DFT-PBEsol predicts that FePd3B4 (Pmm2, #25) has a formation energy of -0.1 eV per atom.

N12 gives SrRu2O6 (P-31m, #162) (biaxially strained by +1.5% in the (11-20) plane) a calculated band gap of 0.0 eV. Experiment gives unstrained SrRu2O6 (P-31m) a band gap of 0.4 eV (single crystal, 10 K, Ru L3 RIXS).